Calculated properties

[r²SCAN] cation-ordered rock-salt Li₃NbO₄: shear modulus G = 64.6 GPa, E-modulus = 161 GPa, Poisson's ratio (μ) = 0.24, crystallographic density D_x = 3.99 g/cm³, bulk modulus (K) = 104 GPa, universal anisotropy index A^U = 0.90
[r²SCAN] rhombohedral NiTi₃S₆ (nickel titanium sulfide) in R3̄, rhombohedral: shear modulus G = 51.3 GPa, E-modulus = 123 GPa, Poisson's ratio (μ) = 0.20, crystallographic density D_x = 3.81 g/cm³, bulk modulus (K) = 66.7 GPa, universal anisotropy index A^U = 0.37
[r2SCAN+rVV10] trigonal BaMg₂Sb₂ (barium magnesium antimonide) in P3̄m1, trigonal: shear modulus G = 28.0 GPa, E-modulus = 68.4 GPa, Poisson's ratio (μ) = 0.22, crystallographic density D_x = 4.44 g/cm³, bulk modulus (K) = 41.0 GPa, universal anisotropy index A^U = 0.34 [experiment: density 4.47 g/cm³ (Al2CaSi2 type, X-ray density)]
[r2SCAN+rVV10] C12H12N2O3 in P-1: shear modulus G = 6.6 GPa, E-modulus = 17.5 GPa, Poisson's ratio (μ) = 0.32, crystallographic density D_x = 1.50 g/cm³, bulk modulus (K) = 14.0 GPa, universal anisotropy index A^U = 2.2
[r²SCAN] MnFeCoAl in F-43m: shear modulus G = 111 GPa, E-modulus = 258 GPa, Poisson's ratio (μ) = 0.16, crystallographic density D_x = 6.84 g/cm³, bulk modulus (K) = 128 GPa, universal anisotropy index A^U = 0.56
[r2SCAN+U] orthorhombic MgCrBO₄ in Pnma, orthorhombic: shear modulus G = 111 GPa, E-modulus = 274 GPa, Poisson's ratio (μ) = 0.24, crystallographic density D_x = 3.94 g/cm³, bulk modulus (K) = 172 GPa, universal anisotropy index A^U = 0.26
[r2SCAN+U] triclinic NdVO₃ (neodymium vanadium oxide) in P1̄, triclinic: shear modulus G = 85.9 GPa, E-modulus = 223 GPa, Poisson's ratio (μ) = 0.30, crystallographic density D_x = 6.79 g/cm³, bulk modulus (K) = 185 GPa, universal anisotropy index A^U = 0.24 [experiment: NdVO3 (perovskite, Pnma): density 6.868 g/cm³ (from unit-cell volume)]
[r²SCAN] Y2CoNiSn4 in Pm: shear modulus G = 32.4 GPa, E-modulus = 85.9 GPa, Poisson's ratio (μ) = 0.33, crystallographic density D_x = 7.26 g/cm³, bulk modulus (K) = 80.8 GPa, universal anisotropy index A^U = 0.99
[r²SCAN] hexagonal HoZnIn intermetallic in P6₃/mmc, hexagonal: shear modulus G = 50.7 GPa, E-modulus = 124 GPa, Poisson's ratio (μ) = 0.22, crystallographic density D_x = 8.64 g/cm³, bulk modulus (K) = 70.9 GPa, universal anisotropy index A^U = 0.38
[r²SCAN] orthorhombic Ca₂IrPtAl₄ intermetallic in Amm2, orthorhombic: shear modulus G = 43.3 GPa, E-modulus = 106 GPa, Poisson's ratio (μ) = 0.23, crystallographic density D_x = 5.95 g/cm³, bulk modulus (K) = 60.0 GPa, universal anisotropy index A^U = 0.79
[r²SCAN] monoclinic Ti₃Ni₂Rh₂ intermetallic in C2/m, monoclinic: shear modulus G = 56.8 GPa, E-modulus = 155 GPa, Poisson's ratio (μ) = 0.37, crystallographic density D_x = 8.11 g/cm³, bulk modulus (K) = 191 GPa, universal anisotropy index A^U = 1.6
[r²SCAN] tetragonal SrPt₂GaAl intermetallic in I4̄m2, tetragonal: shear modulus G = 29.4 GPa, E-modulus = 80.2 GPa, Poisson's ratio (μ) = 0.37, crystallographic density D_x = 9.58 g/cm³, bulk modulus (K) = 99.2 GPa, universal anisotropy index A^U = 0.38
[r2SCAN+rVV10] orthorhombic La₂SiAs in Cmcm, orthorhombic: shear modulus G = 38.6 GPa, E-modulus = 97.5 GPa, Poisson's ratio (μ) = 0.26, crystallographic density D_x = 5.63 g/cm³, bulk modulus (K) = 67.4 GPa, universal anisotropy index A^U = 1.0
[r²SCAN] tetragonal Ta₂Nb₅Mo intermetallic in I4/mmm, tetragonal: shear modulus G = 28.8 GPa, E-modulus = 82.2 GPa, Poisson's ratio (μ) = 0.43, crystallographic density D_x = 10.8 g/cm³, bulk modulus (K) = 192 GPa, universal anisotropy index A^U = 2.7
[r²SCAN] MnCo5Al4 in P4/mmm: shear modulus G = 124 GPa, E-modulus = 304 GPa, Poisson's ratio (μ) = 0.22, crystallographic density D_x = 6.65 g/cm³, bulk modulus (K) = 182 GPa, universal anisotropy index A^U = 0.49
[r²SCAN] SrRuIrB2 in I-4m2: shear modulus G = 58.1 GPa, E-modulus = 147 GPa, Poisson's ratio (μ) = 0.26, crystallographic density D_x = 8.01 g/cm³, bulk modulus (K) = 94.3 GPa, universal anisotropy index A^U = 3.5
[r²SCAN] SrMgGa2Al in I-4m2: shear modulus G = 45.8 GPa, E-modulus = 107 GPa, Poisson's ratio (μ) = 0.17, crystallographic density D_x = 4.16 g/cm³, bulk modulus (K) = 54.1 GPa, universal anisotropy index A^U = 0.08
[r²SCAN] monoclinic Mg₃Al₈ intermetallic in C2/m, monoclinic: shear modulus G = 36.2 GPa, E-modulus = 93.1 GPa, Poisson's ratio (μ) = 0.29, crystallographic density D_x = 2.49 g/cm³, bulk modulus (K) = 72.2 GPa, universal anisotropy index A^U = 0.30
[r2SCAN+rVV10] PbV2O6 in C2/m: shear modulus G = 33.0 GPa, E-modulus = 80.8 GPa, Poisson's ratio (μ) = 0.22, crystallographic density D_x = 5.45 g/cm³, bulk modulus (K) = 35.9 GPa, universal anisotropy index A^U = 3.4 [experiment: PbV2O6 (Pnma): density 5.88 g/cm³; PbV2O6 (Pnma): bulk modulus 86.1 GPa (synchrotron powder X-ray diffraction under pressure in neon)]
[r²SCAN] orthorhombic Sc₄SnBiN (scandium tin bismuth nitride) in Cmcm, orthorhombic: shear modulus G = 45.7 GPa, E-modulus = 116 GPa, Poisson's ratio (μ) = 0.27, crystallographic density D_x = 5.97 g/cm³, bulk modulus (K) = 86.1 GPa, universal anisotropy index A^U = 1.1
[r²SCAN] LaFe9Si4 in I4/mcm: shear modulus G = 63.8 GPa, E-modulus = 162 GPa, Poisson's ratio (μ) = 0.27, crystallographic density D_x = 6.61 g/cm³, bulk modulus (K) = 115 GPa, universal anisotropy index A^U = 0.06
[r2SCAN+U] monoclinic KCo(HCO₂)₃ in C2/c, monoclinic: shear modulus G = 15.3 GPa, E-modulus = 39.1 GPa, Poisson's ratio (μ) = 0.28, crystallographic density D_x = 2.36 g/cm³, bulk modulus (K) = 26.0 GPa, universal anisotropy index A^U = 1.2
[r²SCAN] Ag2ZrAl in Fm-3m: shear modulus G = 27.1 GPa, E-modulus = 75.8 GPa, Poisson's ratio (μ) = 0.40, crystallographic density D_x = 7.72 g/cm³, bulk modulus (K) = 124 GPa, universal anisotropy index A^U = 7.3
[r²SCAN] Na3Nd(BO3)2 in P21/c: shear modulus G = 30.8 GPa, E-modulus = 80.2 GPa, Poisson's ratio (μ) = 0.30, crystallographic density D_x = 3.74 g/cm³, bulk modulus (K) = 66.2 GPa, universal anisotropy index A^U = 0.98 [experiment: density 3.7 g/cm³ (monoclinic, single crystal)]